{"compound": "W2S3Se", "system": "sheet, uniaxial Δa/a_0 = +0.5%, with a the shortest lattice vector", "method": "DFT-LDA", "remark": "doubtful", "electron affinity χ [eV]": 3.78}
{"compound": "Ir2LiNaO4", "space_group": "P2/m", "method": "DFT (PBE)", "formation energy per atom [eV atom⁻¹]": -0.98}
{"compound": "wurtzite ZnO", "system": "+1.8% [1-100]/[0001] shear strain", "method": "DFT (PBE)", "energy relative to the unstrained structure [meV atom⁻¹]": 0.467, "σ_shear [GPa]": 0.664}
{"compound": "ZnCdMg2S4", "space_group": "Pm", "system": "ε_biax = +1.5% in the (010) plane", "method": "DFT (PBEsol)", "maximum first-shell bond length around zinc [angstrom]": 2.376, "strain perpendicular to the (010) plane [%]": -1.336}
{"compound": "NiLa4NaO8", "space_group": "Cmmm", "method": "r2SCAN meta-GGA", "magnetization M [μB per atom]": 0.07}
{"compound": "Zr2PbSnO6", "space_group": "Pmm2", "system": "+1.5% uniaxial deformation along [010]", "method": "SevenNet-l3i5 (machine-learned potential)", "energy relative to the unstrained structure [meV atom⁻¹]": 1.484, "uniaxial stress (+ tensile, − compressive) [GPa]": 2.100}
{"compound": "cubic NaTaO3", "space_group": "Pm-3m", "system": "-3% uniaxial strain along [001]", "measured": "unstrained NaTaO3 (Pnma): density 7.127 g/cm³ (single crystal)", "method": "DFT (PBE)", "crystal density [g/cc]": 6.771, "nearest-neighbor distance averaged over all atoms [angstrom]": 2.128, "shortest Na–neighbor distance in the first coordination shell [angstrom]": 2.780, "maximum first-shell bond length around sodium [angstrom]": 2.828, "average lateral strain [%]": 0.423}
{"compound": "SbGaSe2Te", "space_group": "Cm", "system": "ε_biax = -1% in the (100) plane", "method": "PBE+D3", "near-Fermi-level density of states (DOS, window half-width ≈ 0.2 eV) [states/eV per atom]": 0.193}
{"compound": "SiO2", "space_group": "P1", "system": "+2% biaxial strain parallel to (001), zero out-of-plane strain", "method": "PET-MAD-S 1.6 (machine-learned potential)", "energy relative to the unstrained structure [meV atom⁻¹]": 6.208, "average in-plane stress (σ_xx + σ_yy)/2 (tensile > 0) [GPa]": 2.890}
{"compound": "Sn4GeSi3", "space_group": "Pmm2", "system": "ε_biax = -1.2% in the (010) plane", "method": "r2SCAN meta-GGA", "maximum first-shell bond length around tin [angstrom]": 2.756, "strain perpendicular to the (010) plane [%]": 0.658}
{"compound": "hexagonal GaInO3", "measured": "GaInO3 (β-Ga2O3 type, C2/m): band gap 3.3 eV (approximate)", "method": "DFT (PBEsol)", "calculated lowest direct band-gap energy E_dir [eV]": 1.743}
{"compound": "Cd6S5Se", "space_group": "P3m1", "method": "HSE06@PBE", "calculated energy band gap [eV]": 1.63}
{"compound": "MoO3", "space_group": "Cmcm", "system": "+2.4% uniaxial deformation along [001]", "measured": "unstrained MoO3 (orthorhombic, Pnma): density 4.692 g/cm³", "method": "rev-vdW-DF2", "cell length a [angstrom]": 3.760, "lattice constant b [angstrom]": 14.12, "cell length c [angstrom]": 3.838, "crystal density [g/cc]": 4.693, "nearest-neighbor distance averaged over all atoms [angstrom]": 1.809, "shortest Mo–neighbor distance in the first coordination shell [angstrom]": 1.679}
{"compound": "NbZrTi2Si4", "space_group": "Pm", "method": "DFT (PBE)", "near-Fermi-level density of states (DOS, window half-width ≈ 0.2 eV) [states/eV per atom]": 0.468}
{"compound": "tetragonal BaTiO3", "space_group": "P4mm", "system": "+2% uniaxial strain along [100], other dimensions held", "method": "r2SCAN meta-GGA", "energy relative to the unstrained structure [meV atom⁻¹]": 4.487, "uniaxial stress (+ tensile, − compressive) [GPa]": 5.360}
{"compound": "TiC", "space_group": "P63/mmc", "system": "-2% biaxial strain in the (10-10) plane", "measured": "unstrained TiC (Fm-3m): volume 10.13 Å³/atom (diffraction)", "method": "GFN1-xTB (tight binding)", "volume [Å³ per atom]": 11.5}